KRh₂As₂ in I4/mmm, tetragonal was studied in DFT (r2SCAN), where its logarithmic mean energy of the phonons that couple in r2SCAN equals 15.0 meV and its product of λ and the phonons' mean square energy in r2SCAN equals 84 meV². Within r2SCAN+rVV10, for the best-conducting or the mean polarisation, SrNi₂Sb₂ in I4/mmm, tetragonal is found to have an energy of the lowest plasmon for the best-conducting or the mean polarisation of 2.47 eV. Within DFT (r2SCAN), V₂Ru in I4/mmm, tetragonal is found to have a net moment of 0.00 μB/atom. Within DFT (r2SCAN), Sc₆FeTe₂ in P6̄2m, hexagonal is found to have a largest atomic moment of 2.39 μB, a magnetisation of 0.13 T, a size of the spin polarisation at Fermi level of 3 % and a lead of parallel spins over the best other order of 15.8 meV per magnetic atom. Ca3AsN in Pnma was studied in r2SCAN+rVV10, where its volume equals 21.0 Å³/atom. When it is measured, the volume is 21.54 Å³/atom (diffraction). BaMgSb2 in P21/m was studied in r2SCAN+rVV10, where its volume equals 32.4 Å³/atom. Within DFT (r2SCAN), HfTaZn₄ in F4̄3m, cubic is found to have an energy of formation of -0.19 eV/atom. Within DFT (r2SCAN), YF₃ in Pm3̄m, cubic is found to have a volume of 20.6 Å³/atom. When YF3 (Pnma) is measured, the volume is 11.96 Å³/atom (diffraction).